| Formula | Symmetry | Case | Method | Volume [Å³ per atom] | experiment |
|---|---|---|---|---|---|
| Sr2PdHgO4 | P4/mmm, tetragonal | - | PBEsol | 17.8 | - |
| Ba3CuVO6 | C2/c, monoclinic | - | PBE+U | 15.8 | - |
| Sb | Pm-3m, cubic | - | PBE | 30.7 | volume 31.55 Å³/atom (diffraction) |
| Zn2ZrTiO6 | C2/m, monoclinic | -1% equibiaxial strain in (001) | rigid-ion Morse (force field) | 12.3 | - |
| Ga5InN6 | P3m1, trigonal | - | PET-OMAD-S+D3(BJ) (machine-learned potential) | 11.8 | - |
| Fe8Co7Ni | P4/mmm, tetragonal | -1% equibiaxial strain in (001) | PBE | 11.4 | - |
| Sc3AlN4 | Pm | +3% uniaxial strain along [100] | CHGNet 0.3.0 (machine-learned potential) | 12.8 | - |
| YScAlN3 | Imm2, orthorhombic | +2.4% equibiaxial strain in (001) | PBEsol | 11.9 | - |
| HgZnS2 | P63mc, hexagonal | - | PBE | 23.4 | - |
| TiSn3S8 | R-3m, rhombohedral | uniaxial strain ∥ [11-20]: +2% | LDA | 21.6 | - |
| pyrochlore In2Mn2O7 | - | ferromagnetic | LDA+U | 10.3 | - |
| CdMnTe2 | Cm, monoclinic | uniaxial strain ∥ [010]: +1.2% | MACE-MPA-0 (machine-learned potential) | 35.0 | - |
| AlBP2 | P1, triclinic | ordered P1 structure | PBEsol | 15.8 | - |
| alpha-cristobalite SiO2 | - | - | WC | 14.9 | volume 14.35 Å³/atom (diffraction) |
| ZrWN2 | P-6m2 | - | PBE | 11.2 | - |
| ScAlO3 | R-3c, rhombohedral | - | r²SCAN | 9.4 | ScAlO3 (Pnma): volume 9.30 Å³/atom (283 K, diffraction) |